At the r²SCAN+rVV10 level, Nb2PS10 in No. 18 (remark: without LO-TO splitting) shows a top zone-centre optical mode of 624 1/cm.

At the r²SCAN level, luzonite Ga0.75Al0.25As (remark: without LO-TO splitting) shows a top zone-centre optical mode of 360 1/cm.

At the r²SCAN+U level, BaGdFe2O5 in No. 51 (remark: without LO-TO splitting) shows a top zone-centre optical mode of 643 1/cm.

According to r²SCAN, Pd25Ge9 in No. 147 (remark: without LO-TO splitting) has a top zone-centre optical mode of 246 1/cm.

According to r²SCAN, Rb2HPO4·2H2O in No. 14 (remark: without LO-TO splitting) has a top zone-centre optical mode of 3406 1/cm.

At the r²SCAN+rVV10 level, Ga2Te2S in No. 9 (remark: without LO-TO splitting) shows a top zone-centre optical mode of 374 1/cm.

At the r²SCAN level, NH4BPO4F in P213 (remark: has imaginary modes; without LO-TO splitting) shows a top zone-centre optical mode of 3504 1/cm.

At the r²SCAN level, La3BS6 in Cmc21 (remark: without LO-TO splitting) shows a top zone-centre optical mode of 587 1/cm.

At the r²SCAN+U level, ordered Sr2FeW0.5Mo0.5O6 in No. 2 (remark: without LO-TO splitting) shows a top zone-centre optical mode of 834 1/cm.

At the r²SCAN level, BaGa4Sb2O12 in I4/m (remark: without LO-TO splitting) shows a top zone-centre optical mode of 786 1/cm.

According to r²SCAN+U, cubic double perovskite Sr2MnWO6 in No. 225 (remark: has imaginary modes; without LO-TO splitting) has a top zone-centre optical mode of 863 1/cm. In the lab, Sr2MnWO6 (P21/c) shows a highest zone-centre phonon of 830 cm⁻¹ (powder, Raman).

According to r²SCAN+U, LiFe2F6 in P42nm (remark: without LO-TO splitting) has a top zone-centre optical mode of 563 1/cm.

At the r²SCAN+U level, graftonite Fe3(PO4)2 in P21/c (remark: without LO-TO splitting) shows a top zone-centre optical mode of 1147 1/cm.

According to r²SCAN+U, Ba3Mn2ZrO9 in No. 194 (remark: without LO-TO splitting) has a top zone-centre optical mode of 781 1/cm.

According to r²SCAN+U, Sr3YCr2O8 in No. 1 (remark: without LO-TO splitting) has a top zone-centre optical mode of 735 1/cm.

At the r²SCAN+rVV10 level, RbKS in No. 62 (remark: without LO-TO splitting) shows a top zone-centre optical mode of 205 1/cm.

According to r²SCAN+rVV10, C18H28FeN14O2Se2 in No. 2 (remark: without LO-TO splitting) has a top zone-centre optical mode of 3642 1/cm.

At the r²SCAN level, YScS3 in No. 62 (remark: without LO-TO splitting) shows a top zone-centre optical mode of 359 1/cm.

According to r²SCAN+rVV10, ErAgTe2 in No. 113 (remark: without LO-TO splitting) has a top zone-centre optical mode of 154 1/cm.

At the r²SCAN+rVV10 level, rhombohedral tungsten disulfide (remark: without LO-TO splitting) shows a top zone-centre optical mode of 438 1/cm. In the lab, WS2 (P63/mmc) shows a highest zone-centre phonon of 438 cm⁻¹ (at 300 K, by infrared reflectance, on a pressed pellet).

According to r²SCAN, Heusler YPd2Pb in No. 225 (remark: without LO-TO splitting) has a top zone-centre optical mode of 151 1/cm.

At the r²SCAN+U level, CoSbAsO6 in No. 163 (remark: without LO-TO splitting) shows a top zone-centre optical mode of 730 1/cm.

At the r²SCAN+U level, NiB2S4O16 in No. 15 (remark: without LO-TO splitting) shows a top zone-centre optical mode of 1377 1/cm.

At the r²SCAN+U level, V6O7F5 in No. 1 (remark: without LO-TO splitting) shows a top zone-centre optical mode of 708 1/cm.